| Crystal | Symmetry | Case | experiment | Functional | Volume per atom [Å³/atom] |
|---|---|---|---|---|---|
| ternary skutterudite Rh2Ge3S3 | - | - | - | DFT-r2SCAN | 18.0 |
| IrAsS | Pca21 | - | - | r2SCAN+rVV10 | 16.2 |
| Ti4AgC2I | P-6m2, no. 187 | - | - | r2SCAN+rVV10 | 15.0 |
| CsSbB6O12 | R3, no. 146 | - | - | r2SCAN+rVV10 | 13.5 |
| YScSe4 | P4mm, no. 99 | - | - | optB86b-vdW | 21.4 |
| LuIn11P12S48 | P2 | no spin | - | r2SCAN+rVV10 | 24.1 |
| aluminum oxyiodide | Pca2_1, no. 29 | - | - | optB86b-vdW | 22.8 |
| Hf3Ru2Pd | P-3m1, no. 164 | - | - | DFT-r2SCAN | 17.2 |
| BaCa2PN | Cc | - | - | DFT-r2SCAN | 24.5 |
| MoTc2Si | Fm-3m | - | - | DFT-PBE | 14.1 |
| Tb4N2Se3 | C2/m, no. 12 | - | volume 23.02 Å³/atom (diffraction) | DFT-r2SCAN | 23.1 |
| NbI2Cl3 | P-1, no. 2 | - | - | r2SCAN+rVV10 | 31.4 |
| β-molybdenum(VI) oxide | - | - | MoO3 (Pnma): volume 12.69 Å³/atom (diffraction) | r2SCAN+D4 | 13.2 |
| SrGeF | R-3m, no. 166 | - | - | DFT-r2SCAN | 21.4 |
| GeSiAsH | Pnma, no. 62 | - | - | r2SCAN+D4 | 19.6 |
| osmium monoboride | P-6m2, no. 187 | - | - | DFT-HSE06 | 10.2 |